NaCl-type TlI; DFT-LDA; calculated minimum direct band gap: 2.003 eV; vs measured: TlI (Cmcm): band gap = 2.8 eV
Al1 In4 N5 (space group C2/m), -2% (001) biaxial strain; DFT (PBEsol); CBM effective mass: 0.12 m₀
Ge3 Si5 Sn4 (space group Cm); r2SCAN meta-GGA; calculated energy gap: 0.00 eV
Ga4 Ni3 Pt1 (space group Cmmm); DFT (PBEsol); density ρ: 10.72 g cm⁻³; avg. NN distance rNN: 2.516 angstrom; a-axis lattice constant: 5.861 angstrom; length of lattice vector b: 11.75 angstrom; unit-cell parameter c: 2.925 angstrom; ⟨dNN⟩ (Ga site, 14-fold coordination): 2.710 angstrom
VTiCN (space group P4/mmm), -2% uniaxial strain along [001]; DFT-LDA (remark: doubtful); energy relative to the unstrained structure: 7.939 meV/atom
Ca3ZnO4 (space group Pm-3m); DFT (PBE); G_Hill: 73.21 GPa; Hill-averaged Young's modulus: 180.6 GPa; total-energy difference E − E_Imm2: -20.70 meV/atom; νH: 0.233; polycrystalline longitudinal sound velocity: 7.335 km/s
MoNb2N3 (space group C2/m); SevenNet-l3i5 (machine-learned potential) (remark: doubtful: it relaxed to a cell whose proportions differ from the given one's by over 8%); volume per atom: 10.9 A^3/atom
R-phase BiFeO3; DFT (PBEsol); lowest q = 0 optical phonon frequency ν_opt (minus sign if imaginary): 89.72 cm-1
orthorhombic CaBr2; r2SCAN meta-GGA; lowest q = 0 optical phonon frequency ν_opt (minus sign if imaginary): 34.67 cm-1
Cd1 Cl2, sheet; PBEsol+D3(BJ); VBM depth below vacuum: 7.85 eV
tetragonal WSi2 (space group I4/mmm), +2% (001) biaxial strain; MACE-MPA-0 (machine-learned potential); energy relative to the unstrained structure: 21.67 meV/atom; average in-plane normal stress (+ tensile, − compressive): 12.41 GPa
beta-InSe, +1.6% (0001) biaxial strain; MACE-MPA-0+D3(BJ) (machine-learned potential); volume per atom: 31.1 A^3/atom
Cd5 Mg1 Se3 Te3 (space group P3m1), -0.5% [0001] uniaxial strain; DFT (PBEsol); CBM effective mass: 0.06 m₀
Al1 Ga2 In3 P6 (space group Cm); PET-OMAD-S (machine-learned potential); E_form: -0.31 eV/atom
rock-salt YSb; TPSS; volume per atom: 29.7 A^3/atom; vs measured: volume = 29.28 Å³/atom (diffraction)
N2 Nb1 Zr1 (space group P4/mmm), +0.5% (001) biaxial strain; MACE-MPA-0 (machine-learned potential); volume per atom: 11.7 A^3/atom
Al1 In3 O6 (space group R3), +1.5% (11-20) biaxial strain; DFT (PBEsol); energy relative to the unstrained structure: 4.088 meV/atom; average in-plane normal stress (+ tensile, − compressive): 3.955 GPa
Br1 Hg2 P1 (space group R3m); DFT (PBEsol); E_form: -0.14 eV/atom
RuGa2 (space group Fddd); r2SCAN meta-GGA; density ρ: 9.512 g cm⁻³; avg. NN distance rNN: 2.557 angstrom; a-axis lattice constant: 4.727 angstrom; length of lattice vector b: 8.187 angstrom; unit-cell parameter c: 8.680 angstrom; ⟨dNN⟩ (Ga site, 10-fold coordination): 2.664 angstrom; vs measured: a = 8.19, c = 8.712 Å (orthorhombic TiSi2 type, ceramic, powder XRD, on the paper's own axes)
rock-salt ScS (space group Fm-3m); DFT (PBE); bulk modulus B: 100 GPa
Al1 B2 Sb3 (space group Imm2); vdW-DF; bulk modulus B: 66 GPa
Zn2In2O5 (space group P63/mmc), +3% biaxial strain in the (0001) plane; PBEsol+D3; calculated energy gap: 0.65 eV; vs measured: Zn2In2O5 (phase not stated): band gap = 2.8 eV (n-type conducting)
Ga1 Se1 (space group I4/mcm), +2.4% [110] uniaxial strain; MACE-MPA-0 (machine-learned potential); energy relative to the unstrained structure: 2.060 meV/atom; applied uniaxial stress (σ > 0 for tension): 1.123 GPa
Al3 Cu1 (space group P4/mmm); DFT (PBEsol); bulk modulus B: 106 GPa
C3 Si1 Zr4 (space group P63/mmc); PET-MAD-S 1.6 (machine-learned potential) (remark: without LO-TO splitting); highest optical phonon frequency at Γ: 651 cm-1
Cl1 Cu3 S3 Te1 (space group R3m); SevenNet-0 (machine-learned potential); volume per atom: 20.5 A^3/atom; vs measured: volume = 20.25 Å³/atom (diffraction)
Sb2 Se1 Te1 (space group R-3m); optB88-vdW (remark: doubtful: it relaxed to a cell whose proportions differ from the given one's by over 8%); average DOS within approximately ±0.2 eV of the Fermi level: 0.707 states/eV per atom; ⟨vF⟩: 9.231 10⁵ m/s
CaPt5 (space group P6/mmm); PW91; average DOS within approximately ±0.2 eV of the Fermi level: 0.577 states/eV per atom
N5 V1 W4 (space group P-6m2), -2.25% (0001) biaxial strain; DFT (PBE); strain perpendicular to the (0001) plane: 1.514 %
C8 Hf1 Si7 (space group P3m1); DFT (PBE) (remark: without LO-TO splitting); highest optical phonon frequency at Γ: 917 cm-1
Sb2 Se2 Te1 (space group R-3m), -0.5% [1-100] uniaxial strain; PBE+D3(BJ); volume per atom: 27.8 A^3/atom; vs measured: unstrained Sb2 Se2 Te1 (R3m): volume = 28.79 Å³/atom (diffraction)
Ge7 Si1 (space group C2/m), +0.5% (001) biaxial strain; PET-OMAD-S (machine-learned potential); volume per atom: 22.5 A^3/atom